First-principles data

r2SCAN predicts that RbNbP2O8 (C2/m) (remark: doubtful) has a hole mass (harmonic mean over directions) of 3.443 m_e. r2SCAN gives IrF<sub>4</sub> (No. 43) ((100) plane strained biaxially by -0.5%) a largest spin moment on one atom of 0.697 μB, an energy relative to the unstrained cell of 0.310 meV/atom and a mean in-plane stress, positive in tension of -0.279 GPa. PET-MAD-S 1.6 (machine-learned potential) predicts that BaAg<sub>2</sub>As<sub>2</sub> (No. 139) (-0.8% [001] uniaxial strain) has a volume of 23 Å³/atom. Experimentally, unstrained BaAg2As2 (I4/mmm) has a volume of 23.02 Å³/atom (295 K, diffraction). HSE06 predicts that TiZrSnSe6 (P312) has a computed smallest direct gap of 0.784 eV. r2SCAN gives Ba<sub>2</sub>MnB<sub>2</sub>O<sub>6</sub> (No. 12) (alternating spin-up and spin-down (001) planes) a volume of 13 Å³/atom. revPBE0 predicts that BaScAuTe<sub>3</sub> (No. 63) has a computed band gap of 1.6 eV. WC predicts that L10 CoPt (No. 123) ((001) plane strained biaxially by -2.25%) has a net moment of 1.1 μB/atom. In experiments on unstrained CoPt (P4/mmm), the net moment is 1.2 μB/atom. optB88-vdW predicts that Bi<sub>3</sub>S<sub>4</sub> (No. 166) has a density of states within about 0.2 eV of the Fermi level of 0.355 states/eV per atom. HSE06 gives CsRb<sub>2</sub>Ag<sub>3</sub>As<sub>2</sub> (No. 166) ((0001) plane strained biaxially by -3%) a lattice constant a of 6.139 Å, a lattice constant c of 22.54 Å, a density of 5.264 g/cm³, a mean distance to the nearest neighbour of 2.974 Å, a shortest distance from As to its first shell of neighbours of 2.554 Å and a longest distance from As to its first shell of neighbours of 2.554 Å. r2SCAN predicts that Pb2HgSTe2 (I4/mmm) (at 4.5 GPa) has a volume of 29 Å³/atom. PET-OMat-S (machine-learned potential) gives CoPS (No. 31) a bulk modulus of 145 GPa. HSE06 gives Y<sub>3</sub>Sc<sub>2</sub>GaN<sub>6</sub> (No. 25) a computed band gap of 1.4 eV.